At the PBEsol level, CdHg$_5$S$_2$Se$_4$ (space group P1, #1) shows a K$_0$ of 54 GPa. At the PBEsol level, TeO$_3$ (tellurium trioxide) (space group R$\bar{3}$c, #167) (remark: without LO-TO splitting) shows a maximum zone-center phonon frequency (no LO-TO splitting) of 787 cm-1. According to HSEsol+SOC, KZrO$_3$ (space group C2/m, #12) has a computed E$_g$^dir of 5.184 eV. According to HSE06, BaNiSn$_2$ (space group R$\bar{3}$m, #166) (at the lattice parameters of BaPdSn$_2$) has a computed band gap of 0.0 eV. At the HSE06 level, Fe$_2$RuZn$_3$ (space group P4/mmm, #123) (at the lattice parameters of Fe$_2$RuAl$_3$) (remark: doubtful: it relaxed to a cell whose proportions differ from the given one's by over 8%) shows a DOS near E$_F$ (about ±0.2 eV) of 0.307 states/eV per atom, a DOS spin polarization near E$_F$ of -24.90 % and a largest local magnetic moment (spin contribution) of 3.213 μ_B. At the SevenNet-0 (machine-learned potential) level, Ca$_3$InO (space group Pm$\bar{3}$m, #221) shows a volume per atom of 23 Å^3/atom. At the PET-OMAD-S (machine-learned potential) level, Sn$_6$SeTe$_5$ (space group C2/m, #12) (remark: without LO-TO splitting) shows a maximum zone-center phonon frequency (no LO-TO splitting) of 127 cm-1. At the HSE03 level, Rh (space group P63/mmc) (-2% biaxial strain in the (0001) plane) shows a computed band gap of 0.0 eV. Experimentally, unstrained Rh (Fm-3m) has a band gap of 0 eV (a metal, no gap). At the r2SCAN+rVV10 level, MnCr7 (space group I4/mmm) (remark: doubtful) shows a net magnetization of 0.1 μ_B/atom. At the r2SCAN+rVV10 level, Al$_7$NP$_6$ (space group I$\bar{4}$m2, #119) shows an enthalpy of formation of -0.7 eV atom⁻¹. At the PET-OMat-S (machine-learned potential) level, TiSi$_5$C$_6$ (space group P3m1, #156) shows a G$_{VRH}$ of 119.6 GPa, a Young's modulus E in the Hill approximation of 297.8 GPa, a single-crystal elastic constant C11 of 420.8 GPa, a single-crystal elastic constant C12 of 99.44 GPa, a single-crystal elastic constant C13 of 62.41 GPa and a single-crystal elastic constant C33 of 463.1 GPa. According to r2SCAN+rVV10, NiCu$_2$Si (space group I4/mmm, #139) has a DOS near E$_F$ (about ±0.2 eV) of 0.344 states/eV per atom and an avg. Fermi velocity v$_F$ of 6.735 10⁵ m/s. At the PET-MAD-S 1.6 (machine-learned potential) level, WP$_2$ (tungsten diphosphide) (space group C2/m, #12) (+3% strain along the [100] axis, no transverse cell relaxation) shows a strain energy per atom of 11.47 meV atom⁻¹ and a uniaxial stress (tension positive) of 7.770 GPa. At the optB86b-vdW level, V$_6$SnSb (space group Pm$\bar{3}$, #200) shows a DOS near E$_F$ (about ±0.2 eV) of 1.222 states/eV per atom. At the MACE-MPA-0 (machine-learned potential) level, K$_2$GeH$_6$ (space group Fm$\bar{3}$m, #225) (remark: without LO-TO splitting) shows a maximum zone-center phonon frequency (no LO-TO splitting) of 1559 cm-1. According to PET-MAD-S 1.6+D3(BJ) (machine-learned potential), In$_2$Al$_2$PAs$_3$ (space group P$\bar{4}$m2, #115) has a lowest zone-center optical phonon frequency (negative if imaginary) of 59.98 cm-1. According to MACE-MPA-0 (machine-learned potential), Mo$_2$RuNi (space group P4/mmm, #123) has an enthalpy of formation of 0.0 eV atom⁻¹. At the HSE06 level, FeB-type TiSi (space group Pnma) (-0.5% biaxial strain in the (001) plane) shows a computed band gap of 0.0 eV. Experiment gives unstrained TiSi (Pnma) a band gap of 0 eV (metallic, no gap). At the r2SCAN level, LiMgSb (space group P6$_3$mc, #186) shows a density ρ of 3.479 g/cc, a mean nearest-neighbour distance of 2.835 Å, an a of 4.657 Å, a unit cell dimension c of 7.775 Å and an average distance from the Mg site to its 7 nearest neighbors of 3.040 Å. At the r2SCAN level, InBSb2 (space group P-4m2) (+1.6% uniaxial strain along [001], other dimensions held) shows a DOS near E$_F$ (about ±0.2 eV) of 0.088 states/eV per atom, a strain energy per atom of 2.407 meV atom⁻¹ and a uniaxial stress (tension positive) of 1.802 GPa. At the HSE06 level, Al$_5$NP$_4$ (space group R3m, #160) shows a m$_e$* of 0.26 m0. According to r2SCAN, TaPt$_2$Ag (space group I4/mmm, #139) (at the lattice parameters of HfPt$_2$Ag) has a resistivity ρ at 300 K of 46 μΩ·cm. At the r2SCAN level, Rh2AuZn3 (space group Cmmm) shows a density ρ of 11.89 g/cc, a mean nearest-neighbour distance of 2.589 Å, an a of 4.201 Å, a cell parameter along the b axis of 12.63 Å, a unit cell dimension c of 3.154 Å and an average distance from the Au site to its 14 nearest neighbors of 2.816 Å. At the r2SCAN level, TaCoIrAl (space group Pmmm, #47) (at the lattice parameters of TaRuIrAl) shows a net magnetization of 0.4 μ_B/atom.